{"compound": "HgSnBi2", "space_group": "P4/mmm", "method": "DFT (r2SCAN)", "remark": "doubtful", "mean NN distance [Å]": 3.308}
{"compound": "In3GaS4Te2", "space_group": "Cm", "method": "PET-OMat-S (machine-learned potential)", "frequency of the lowest Γ-point optical mode (negative values denote imaginary frequencies) [cm⁻¹]": 27.00}
{"compound": "CdPbF6", "space_group": "R-3", "method": "DFT (r2SCAN)", "volume [A^3/atom]": 12.1}
{"compound": "PdNiCu3", "space_group": "C2/c", "method": "r2SCAN+rVV10", "formation energy from the elements [eV/atom]": 0.00}
{"compound": "Mg2HfZrRh2Ga2", "space_group": "P-4m2", "system": "P-4m2 ordering, 33% unlike pairs", "method": "DFT (r2SCAN)", "volume [A^3/atom]": 17.7}
{"compound": "K6Fe2O5", "space_group": "Cm", "system": "+1.6% uniaxial strain along [001]", "method": "DFT (PBEsol)", "remark": "doubtful", "directionally averaged hole effective mass (harmonic mean) [mₑ]": 6.629}
{"compound": "Sb2B3N3P2", "space_group": "R3m", "method": "rev-vdW-DF2", "DOS within ~0.2 eV of E_F [states/eV per atom]": 0.219}
{"compound": "MnB4", "space_group": "Immm", "system": "UUD spin structure", "method": "DFT-LDA", "volume [A^3/atom]": 7.0, "experiment": "MnB4 (C2/m): volume = 7.33 Å³/atom (diffraction)"}
{"compound": "ZrSn", "space_group": "Cmcm", "method": "TM", "remark": "doubtful: it includes the strain energy of another functional's geometry", "formation energy from the elements [eV/atom]": -0.61}
{"compound": "V", "space_group": "Im-3m", "method": "DFT (r2SCAN)", "volume [A^3/atom]": 13.3, "experiment": "volume = 13.72 Å³/atom (diffraction)"}
{"compound": "Mg2Au3Ag4", "space_group": "C2/m", "system": "under 10 GPa pressure", "method": "revTPSS", "DOS within ~0.2 eV of E_F [states/eV per atom]": 0.231}
{"compound": "La2Pt8NiPd", "space_group": "P6/mmm", "system": "under biaxial strain of -2% in the (10-10) plane", "method": "HSEsol", "DOS within ~0.4 eV of E_F [states/eV per atom]": 0.530}
{"compound": "ZnTe", "space_group": "P6_3mc", "method": "HSE06@PBE", "calculated band gap E_g [eV]": 2.11, "experiment": "ZnTe (zincblende, F-43m): band gap = 2.3 eV"}
{"compound": "alpha-B", "system": "under biaxial strain of +1.6% in the (11-20) plane", "method": "optB88-vdW", "directionally averaged hole effective mass (harmonic mean) [mₑ]": 0.308, "experiment": "unstrained B (β-rhombohedral, R-3m): hole mass = 1.8 m_e"}
{"compound": "Ti7Ni", "space_group": "I4/mmm", "method": "DFT-LDA", "calculated band gap E_g [eV]": 0.00}
{"compound": "ZrNbPd12Sb2", "space_group": "I4/mmm", "system": "ε_[100] = +1.6%, uniaxial", "method": "N12", "DOS within ~0.4 eV of E_F [states/eV per atom]": 0.513}
{"compound": "Ti2CoCuAl4", "space_group": "R-3m", "method": "SevenNet-l3i5 (machine-learned potential)", "compression modulus [GPa]": 121}
{"compound": "Cd3HgZn3S7", "space_group": "R3m", "method": "TASK", "calculated smallest direct gap [eV]": 1.862}
{"compound": "Ba4AsTe2I", "space_group": "I4/mmm", "system": "on the lattice of Ba4SbTe2I", "method": "DFT-LDA", "calculated band gap E_g [eV]": 0.78}
{"compound": "MnAl", "space_group": "Pm-3m", "system": "under biaxial strain of +1% in the (110) plane", "method": "DFT (r2SCAN)", "ρ_calc [g/cm^3]": 4.832, "mean NN distance [Å]": 2.622, "shortest center-to-vertex distance in the Mn coordination polyhedron [Å]": 2.622, "maximum first-shell bond length around manganese [Å]": 2.647, "strain perpendicular to the (110) plane [%]": -0.400, "experiment": "unstrained MnAl (τ (L1_0), P4/mmm): density = 5.2 g/cm³"}
{"compound": "C2H2N4O12", "space_group": "P2_1/c", "method": "DD-RSH-CAM", "calculated smallest direct gap [eV]": 9.410}
{"compound": "K2MnFCl4", "space_group": "P4/mmm", "method": "DFT (r2SCAN)", "formation energy from the elements [eV/atom]": -2.09}
{"compound": "Hf3FeIr2", "space_group": "P4/mmm", "system": "+2.4% biaxial strain in the (001) plane", "method": "SOGGA", "remark": "doubtful", "magnetic moment per atom [Bohr magnetons per atom]": 0.09}
{"compound": "RuPt2AgCu4", "space_group": "R-3m", "method": "TM", "DOS within ~0.2 eV of E_F [states/eV per atom]": 0.637, "spin polarisation near the Fermi level [%]": -35.14, "largest local magnetic moment (spin contribution) [μ_B]": 1.429}
{"compound": "Ca2Ni3", "space_group": "P-3m1", "method": "PBEsol+SOC", "calculated band gap E_g [eV]": 0.00}
{"compound": "Sc3CoAl", "space_group": "P6_3/mmc", "system": "with the lattice vectors of Sc3CoIn", "method": "DFT (r2SCAN)", "DOS within ~0.2 eV of E_F [states/eV per atom]": 0.874}
{"compound": "HfPtS2Se2", "space_group": "Cm", "system": "with the lattice vectors of HfSnS2Se2", "method": "SCAN+rVV10", "calculated smallest direct gap [eV]": 0.981}
{"compound": "TiPtNi2Si4", "space_group": "Pm", "method": "LAK", "DOS within ~0.2 eV of E_F [states/eV per atom]": 0.495}
{"compound": "HfPdAu", "space_group": "I4mm", "system": "with the lattice vectors of HfPdCu", "method": "DFT (PBEsol)", "DOS within ~0.2 eV of E_F [states/eV per atom]": 0.340, "mean magnitude of the group velocity on the Fermi surface [10⁵ m/s]": 5.838, "Hill shear modulus [GPa]": 82.69, "aggregate Young's modulus Y (VRH) [GPa]": 226.1, "C11 [GPa]": 323.1, "C12 [GPa]": 288.9}
{"compound": "LuZnPO", "space_group": "R-3m", "system": "ε_[0001] = +1.2%, uniaxial", "method": "DFT (PBEsol)", "E_strained − E_unstrained [meV per atom]": 1.172, "tension-positive uniaxial stress [GPa]": 2.090}
{"compound": "wurtzite HgTe", "space_group": "P6_3mc", "method": "DFT (PBEsol)", "volume [A^3/atom]": 34.6, "experiment": "HgTe (F-43m): volume = 33.85 Å³/atom (diffraction)"}
{"compound": "Hg3Zn3Se4Te2", "space_group": "P3m1", "method": "DFT (r2SCAN)", "cell parameter a [Å]": 4.281, "unit-cell parameter c [Å]": 21.15, "ρ_calc [g/cm^3]": 6.772, "mean NN distance [Å]": 2.568, "shortest center-to-vertex distance in the Te coordination polyhedron [Å]": 2.631, "maximum first-shell bond length around tellurium [Å]": 2.783}